Simulation summary

At the r²SCAN+U level, FeF3 (space group Fd-3m) shows a bulk modulus of 59 GPa. Experimentally, FeF3 (R-3c) has a bulk modulus of 12 GPa (powder, high-pressure energy-dispersive X-ray diffraction).

At the GW (G0W0 from r²SCAN) level, defect chalcopyrite ZnGa2Te4 (space group I-4) shows a calculated band gap of 2.08 eV. Measurements on ZnGa2Te4 (I-4) find a band gap of 1.35 eV (defect chalcopyrite, 298 K, structure assignment uncertain).

At the DFT-r2SCAN level, Y4CuIn3 (space group P4/mmm) (remark: metallic, and in good metals electrons carry most of the heat) shows a B/G of 2.00, a longitudinal sound velocity v_L of 4.14 km s⁻¹, a transverse sound velocity of 2.27 km s⁻¹, an average elastic wave velocity v_m of 2.53 km s⁻¹, a Debye temperature θ_D of 257 K and a κ_ph,min of 0.56 W/(m K).

At the DFT-r2SCAN level, ordered TiTa0.5Nb1.5 (space group P-1) shows an average Bader charge of Ti of 0.85 e, an average Bader charge of Ta of -0.68 e and an average Bader charge of Nb of -0.34 e.

At the r²SCAN+rVV10 level, K2SiSeS2 (space group C2/m) shows a m*_h,b of 1.3 mₑ, a hole effective mass m_h* at 8° from the (001) normal of 1.3 mₑ and a hole effective mass at 8 degrees from the crystallographic a direction of 3.2 mₑ.

At the DFT-r2SCAN level, Pb2B5O9Br (space group Pnn2) shows an energy above the convex hull of 0.0 meV atom⁻¹, an E_coh of 6.03 eV atom⁻¹, a density ρ of 5.30 g/cm3 and a formation energy with SOC of -2.250 eV atom⁻¹.

At the DFT-HSE06 level, K2TbScTe4 (space group P2/m) (remark: 4f levels left out) shows a calculated minimum vertical gap between the valence and conduction bands of 1.68 eV, a calculated band gap including spin-orbit coupling of 1.39 eV and a calculated direct band gap with SOC of 1.39 eV.

According to DFT-r2SCAN, BaGa(PO4)2 (space group P-3) has a calculated band gap of the insulating spin channel of 6.37 eV.